First-principles data

Task: estimate the DFT-PBE result for neutral antisite Cl on the Br sublattice in BrCl3Li4 [R-3m] (simulation box of 32 atoms).
Answer: average outward breathing displacement of the defect's nearest neighbours -0.074 angstrom and greatest distance moved by any host atom 0.074 angstrom

Q: What does DFT-PBE give for the Al2GaSb3 (010) surface [Cm] (19.6 Å thick)?
A: The conduction band minimum below the vacuum level is 4.07 eV.

Q: What does PET-OMAD-S (machine-learned potential) give for Ge7Si [R3]?
A: The enthalpy of mixing ΔH_mix with respect to pure Ia-3 silicon and Ia-3 germanium is 6.791 meV atom⁻¹.

Task: estimate the DFT-PBEsol result for K2WBr5Cl [I4mm] (remark: doubtful: it includes the strain energy of another functional's geometry).
Answer: excess enthalpy over a mechanical mixture of Fm-3m K2WCl6 and Fm-3m K2WBr6 2.602 meV atom⁻¹

Q: What does SevenNet-l3i5 (machine-learned potential) give for the neutral Hf self-interstitial in Hf3Ni2Si3 [Cmcm] (vs. pure elements, 48 atoms/cell)?
A: The formation energy is 3.09 eV.

Q: What does DFT-PBEsol give for O9Sn2Sr3Zr [Cmmm]?
A: The me* is 0.31 mₑ.

Task: estimate the DFT (LDA) result for the In4Te3 (10-11) surface [R-3m] (7.4 Å thick) (remark: doubtful).
Answer: DOS near EF (about ±0.2 eV) 0.284 states/eV per atom

Q: What does r2SCAN+rVV10 give for the bcc K (001) surface (13.0 Å thick) (remark: doubtful: it includes the strain energy of another functional's geometry)?
A: The surface energy σ is 0.14 J/m².
In experiments on K (bcc, Im-3m), the mean surface energy is 0.149 J/m².

Q: What does DFT-PBE give for FeLa2RuSi2 [P-4m2]?
A: The DOS near EF (about ±0.4 eV) is 0.788 states/eV per atom.

Task: estimate the DFT-PBE result for AuCl [I41/amd].
Answer: formation enthalpy -0.25 eV atom⁻¹
In experiments on it, the formation enthalpy is -35 kJ/mol, or -0.18 eV/atom (298 K, thermochemical tables).

Task: estimate the HSE06@PBE result for the (11-20) surface of InAlSb2 [P3m1] (6.7 Å film).
Answer: ionization potential 5.24 eV

Q: What does HSE06@PBE give for the o-HfO2 (100) surface [Pca2_1] (10.5 Å thick)?
A: The calculated minimum vertical band gap is 5.915 eV.
In experiments on bulk HfO2 (phase not stated), the smallest direct gap is 5.9 eV.